Calculated properties

AgBiF₅ (C2/c)
functional: r2SCAN
magnetic moment: 0.00 μB/atom

layered Li₂MnO₃ (C2/m)
functional: r2SCAN+U
magnetic moment: 0.00 μB/atom

VAs2O7 (P21)
functional: r2SCAN+U
magnetic moment: 0.00 μB/atom

inverse weberite MnVF₅·2H₂O
functional: r2SCAN+U
magnetic moment: 0.00 μB/atom

TiV₃O₈ (Cc)
functional: r2SCAN+U
magnetic moment: 0.25 μB/atom

Y₂ZnMnO₆ (P2₁/c)
functional: r2SCAN+U
magnetic moment: 0.30 μB/atom

Gd₃Bi₂O₈ (Cm)
functional: r2SCAN
magnetic moment: 0.00 μB/atom

Na6MnCl8 (Fm-3m)
functional: r2SCAN+U
magnetic moment: 0.00 μB/atom

LaAl₁₂O₁₉ (P6₃mc)
functional: r2SCAN
magnetic moment: 0.02 μB/atom

CaRuF6 (R-3)
functional: r2SCAN
magnetic moment: 0.25 μB/atom

AgCrTeO6 (Cc)
functional: r2SCAN
magnetic moment: 0.00 μB/atom

Mn2As (P4/nmm)
functional: r2SCAN
magnetic moment: 0.00 μB/atom

Y₅Co₂O₁₂ (P1)
functional: r2SCAN+U
magnetic moment: 0.00 μB/atom

Sr₂MnMoO₆ (I4/m)
functional: r2SCAN+U
magnetic moment: 0.00 μB/atom

Ba₂Cu₃F₁₂ (P1̄)
functional: r2SCAN
magnetic moment: 0.00 μB/atom

MgMnSe₂ (P4̄m2)
functional: r2SCAN+rVV10
magnetic moment: 0.00 μB/atom

Sr₂MnNbO₆ (C2/m)
functional: r2SCAN+U
magnetic moment: 0.00 μB/atom

FePdSbO₆ (P3̄1c)
functional: r2SCAN+U
magnetic moment: 0.00 μB/atom

Li₂CuO₂ (Immm)
functional: r2SCAN
magnetic moment: 0.00 μB/atom
lab value: saturation moment per atom = 0.198 μB (single crystal, in a saturating field, 1.45 K, pulsed-field magnetization to 60 T)

NiGeTeO₆ (P3̄1c)
functional: r2SCAN+U
magnetic moment: 0.00 μB/atom

Zr₁₁VO₂₄ (P1)
functional: r2SCAN+U
magnetic moment: 0.03 μB/atom

La₃Os₂O₁₀ (C2/m)
functional: r2SCAN
magnetic moment: 0.00 μB/atom

CaZnCoF₆ (P3̄1c)
functional: r2SCAN+U
magnetic moment: 0.33 μB/atom

EuYSi₄N₇ (P6₃mc)
functional: r2SCAN
magnetic moment: 0.54 μB/atom